We ran r²SCAN+rVV10 on Ca2YP (#129) and found that its total magnetic moment per atom is 0.13 μ_B/atom.

We ran r²SCAN+rVV10 on BiMnV2Te2 (#164) and found that its cell volume per atom is 23.0 Å³/atom.

We ran r²SCAN on AlPO4 (#227) and found that its total magnetic moment per atom is 0.00 μ_B/atom.

We ran r²SCAN on Co3RhSi2 (#11) and found that its largest local moment is 1.29 Bohr magnetons, its saturation magnetisation μ_0M_s is 0.49 T, its magnitude of the spin polarisation of the Fermi-level density of states is 28 % and its energy of the lowest non-ferromagnetic order relative to the ferromagnetic state is 7 meV per magnetic atom.

We ran r²SCAN+U on CuCoO2 (#199) and found that its total magnetic moment per atom is 0.00 μ_B/atom.

We ran r²SCAN on LiPt2Al (#4) and found that its energy liberated on incorporation of N2 is 1.68 eV per molecule and its first-step N2 uptake by mass is 3.3 %.

We ran r²SCAN on HoNiPb2 (Cmcm) (no spin) and found that its cell volume per atom is 23.8 Å³/atom.

We ran r²SCAN+rVV10 on Cr2Se2IBr (#6) and found that its E_form is -0.83 eV/atom.

We ran r²SCAN+rVV10 on ZrBr4 (#13) and found that its cell volume per atom is 32.1 Å³/atom.

When Ba3SbAs (#62) is calculated with r²SCAN+rVV10, the E_form is -1.29 eV/atom.

We ran r²SCAN+rVV10 on TaCo3CuAs4 (#129) and found that its E_form is 0.01 eV/atom.

When Ag2RhHfO5 (#186) is calculated with r²SCAN (remark: the magnetic order is undecided), the largest local moment is 0.44 Bohr magnetons, the saturation magnetisation μ_0M_s is 0.11 T, the magnitude of the spin polarisation of the Fermi-level density of states is 90 % and the energy of the lowest non-ferromagnetic order relative to the ferromagnetic state is 0.0 meV per magnetic atom.

We ran r²SCAN on the (11-20) facet of CrMoO3 (#161) and found that its E_surf is 1.64 J m-2.

We ran r²SCAN on Ni3IrO6 (R3) and found that its E_form is -1.04 eV/atom.

When Au4BeCd3 (I4/mmm) is calculated with r²SCAN+rVV10, the density is 12.82 g/cc, the energy relative to competing phases is 161 meV per atom, the cohesive energy is 2.92 eV/atom and the N(EF) is 0.29 per eV per atom.

When Fr2Nd2MgCdPo6 (#38) is calculated with r²SCAN+rVV10, the E_form is -1.14 eV/atom.

When CBi2 (#10) is calculated with r²SCAN+rVV10, the density is 9.00 g/cc, the energy relative to competing phases is 39 meV per atom, the cohesive energy is 4.23 eV/atom and the N(EF) is 0.09 per eV per atom.

We ran r²SCAN on Ba2Bi2OSe4 (#11) and found that its density is 6.40 g/cc, its energy relative to competing phases is 33 meV per atom and its cohesive energy is 3.88 eV/atom.

We ran r²SCAN on MgNiAl5 (#36) and found that its cell volume per atom is 15.5 Å³/atom.

When FeNi2Ge3 (Pnma) is calculated with r²SCAN, the cell volume per atom is 13.5 Å³/atom.

When Tl2RaGeTe4 (#14) is calculated with r²SCAN, the cell volume per atom is 39.1 Å³/atom.

We ran r²SCAN+U on Fe2GaVO6 (#146) and found that its density is 5.41 g/cc and its energy relative to competing phases is 31 meV per atom.

When BiSe2 (#11) (NM calculation) is calculated with r²SCAN+rVV10, the E_form is -0.25 eV/atom.

When Mn3Ir (#139) is calculated with r²SCAN, the cell volume per atom is 13.9 Å³/atom.

We ran r²SCAN on the (0001) facet of Co3Ni4Cu (#166) and found that its E_surf is 1.82 J m-2.

We ran HSEsol on Cs3Sb2Br9 (P-3m1) and found that its cell volume per atom is 37.1 Å³/atom. Experiment gives Cs3Sb2Br9 (P-3m1) a volume of 37.80 Å³/atom (diffraction).

When Mo2O2BrCl5 (#4) is calculated with r²SCAN+U+rVV10, the cell volume per atom is 23.0 Å³/atom.

When Fe24BP11 (#189) is calculated with r²SCAN, the E_form is -0.29 eV/atom.

When the (11-20) facet of MgVMo3N6 (#188) is calculated with r²SCAN, the work function φ is 3.79 eV.

We ran PBEsol on Ti2PdIn (#139) and found that its shear modulus of elasticity is 34 GPa and its tensile modulus is 93 GPa.

We ran r²SCAN on ScMo2N3 (#12) and found that its E_form is -1.11 eV/atom.

When Sb4Te3Se3 (#8) is calculated with r²SCAN+rVV10, the E_exf per unit area is 19.5 meV/Å².